Task: estimate the r2SCAN meta-GGA result for MgB12H9 (#5).
Answer: net moment 0.0 μB/atom

Q: What does r2SCAN meta-GGA give for Sc2MoMn6 (#141)?
A: The density is 6.03 g/cm³, the energy above competing phases is 94 meV/atom, the cohesive energy is 3.68 eV/atom and the states at Fermi level is 0.94 per eV per atom.

Q: What does r2SCAN+rVV10 give for BiCo2MoO4NF2 (I4mm)?
A: The largest atomic moment is 2.48 μB, the magnetisation is 0.00 T and the lead of parallel spins over the best other order is -39.4 meV per magnetic atom.

Task: estimate the r2SCAN+rVV10 result for CuWF8 (P21).
Answer: density 4.98 g/cm³, energy above competing phases 15 meV/atom and cohesive energy 4.54 eV/atom

Task: estimate the HSE06 hybrid DFT result for SiO2 (#12).
Answer: theoretical least direct gap 7.65 eV
In the lab, SiO2 (P42/mnm) shows an optical gap of 8.75 eV (single crystal, 290 K, optical absorption threshold).

Task: estimate the r2SCAN meta-GGA result for Ba5(BO3)3Br (#20).
Answer: shear modulus 21 GPa and Young's modulus 58 GPa

Q: What does r2SCAN+rVV10 give for CaPbMgSnTe4 (#47)?
A: The volume is 31 Å³/atom.

Task: estimate the r2SCAN+rVV10 result for BiGa2O5 (Pnma).
Answer: volume 11 Å³/atom

Q: What does r2SCAN meta-GGA give for the Co7Ge3(110) surface (#12)?
A: The surface energy is 1.6 J/m2.

Task: estimate the r2SCAN+DMFT at 600 K with no U on the anions and a fixed double counting result for Fe7AlN2 (#225) (double counting: fixed, bands: r2scan, kelvin: 600).
Answer: magnetic ions' share of the states at the poorer edge of the gap by DMFT, taken as 0 if there is no gap or a wide band sets it 0.00 %

Task: estimate the PBE0 result for Ca3(BO3)2 (R-3c).
Answer: volume 12 Å³/atom
As measured, Ca3(BO3)2 (R-3c) has a volume of 11.59 Å³/atom (diffraction).

Task: estimate the r2SCAN+U result for AlV2F9 (#164).
Answer: energy of formation -3.4 eV/atom